DFT results

Calculations on Ca2MnZrO6 [P21/c] with r2SCAN+U and HSE06 yield a position of the strongest infrared absorption band of 534 cm⁻¹, an absolute infrared intensity of the most intense band of 1622 km/mol, a total infrared absorption intensity of 13815 km/mol and a highest polar longitudinal optical phonon frequency of 769 cm⁻¹.

Calculations on BeGeAsP [Cc] with HSE06 yield a high-frequency dielectric constant of 9.85, a RI of 3.14, a double refraction of 0.054, a sub-gap reflectivity R of 0.267 and an electronic polarizability of 13.2 Å³ per formula unit.

Calculations on CsPd2F5 [Imma] with r²SCAN yield a volume of 17.2 Å³ per atom. When it is measured, the volume is 17.03 Å³/atom (diffraction).

Calculations on UGeTe [I4/mmm] with r²SCAN yield a calculated Eg of 0.00 eV.

Calculations on TlGaI4 [P21/c] with r2SCAN+rVV10 yield an I a-axis RMS displacement at 298 K of 0.223 Å, a √⟨u_b²⟩ of I at 298 K of 0.198 Å and an I c-axis RMS displacement at 298 K of 0.198 Å.

Calculations on holes in orthorhombic LaScO3 [Pnma] with HSE06+SOC yield a Seebeck coefficient (1e+18 cm⁻³ doping, 900 K) of 848 uV/K, a Seebeck coefficient (1e+19 cm⁻³ doping, 900 K) of 650 uV/K, a Seebeck coefficient (1e+20 cm⁻³ doping, 900 K) of 452 uV/K and a Seebeck coefficient (1e+21 cm⁻³ doping, 900 K) of 257 uV/K.

Calculations on Gd5V2O12 [C2] (300 K) with r2SCAN+U yield a phonon frequency at which cumulative κ_lat reaches 50% of the total of 57 cm⁻¹ and a phonon frequency at which cumulative κ_lat reaches 90% of the total of 134 cm⁻¹.

With r2SCAN+U and HSE06, we obtain for mullite-type YMn2O5 a position of the strongest infrared absorption band of 447 cm⁻¹, an absolute infrared intensity of the most intense band of 1769 km/mol, a total infrared absorption intensity of 7058 km/mol and a highest polar longitudinal optical phonon frequency of 738 cm⁻¹.

Calculations on ordered Cd0.25Zn0.75Te [P-43m] with r2SCAN+rVV10 yield a mean linear thermal expansivity at 100 K of 4.8 ×10⁻⁶ K⁻¹, a mean linear thermal expansivity at 200 K of 7.2 ×10⁻⁶ K⁻¹, a mean linear thermal expansivity at room temperature of 7.8 ×10⁻⁶ K⁻¹, a mean linear thermal expansivity at 400 K of 8.0 ×10⁻⁶ K⁻¹, a mean linear thermal expansivity at 500 K of 8.1 ×10⁻⁶ K⁻¹ and a mean linear thermal expansivity at 700 K of 8.2 ×10⁻⁶ K⁻¹.

With r²SCAN, we obtain for ordered Mg0.5Cd0.25Zn0.25O [I-42m] (600 K) a 100 × F_cubic/F_harmonic at classical thermal displacements of 29, a percent of heat-carrying phonon scattering due to four-phonon processes of 14 and a Wigner coherence term as a percentage of total κL of 4.

With r2SCAN+rVV10 and r2SCAN, we obtain for SbSeI [Pnma] a position of the strongest infrared absorption band of 40 cm⁻¹, an absolute infrared intensity of the most intense band of 438 km/mol, a total infrared absorption intensity of 832 km/mol and a highest polar longitudinal optical phonon frequency of 223 cm⁻¹.

Calculations on CuAlGeSe4 [I-4] with HSE06 yield a high-frequency dielectric constant of 7.20, a RI of 2.68, a double refraction of 0.021, a sub-gap reflectivity R of 0.209 and an electronic polarizability of 26.4 Å³ per formula unit.

With r²SCAN, we obtain for Ta4Fe2N [Fd-3m] a phonon cutoff frequency of 585 cm⁻¹, an average phonon frequency of 226 cm⁻¹, a Debye characteristic temperature from the first moment of the phonon spectrum of 434 K, a width of the largest phonon bandgap of 260 cm⁻¹, a zero-point energy (ZPE) of 42.1 meV per atom and a specific heat at constant volume at 298 K of 0.182 J g⁻¹ K⁻¹.

With r2SCAN+rVV10, we obtain for K2LiInBi2 [Ibam] (300 K) a phonon thermal conductivity in the a direction inside one 100 nm grain of 0.96 W m-1 K-1, a lattice contribution to the thermal conductivity along b within one grain of size 100 nm of 0.53 W m-1 K-1 and a c-axis κph within one 100 nm crystallite of 1.1 W m-1 K-1.

With r2SCAN+rVV10, we obtain for P2S7 [P-1] an avg. on-site spring constant k of P of 370 N/m and an avg. on-site spring constant k of S of 168 N/m.

With r2SCAN+SOC, we obtain for holes in CsSb2F7 [C2/c] a Seebeck coefficient (1e+18 cm⁻³ doping, 600 K) of 696 uV/K, a Seebeck coefficient (1e+19 cm⁻³ doping, 600 K) of 498 uV/K, a Seebeck coefficient (1e+20 cm⁻³ doping, 600 K) of 300 uV/K and a Seebeck coefficient (1e+21 cm⁻³ doping, 600 K) of 107 uV/K.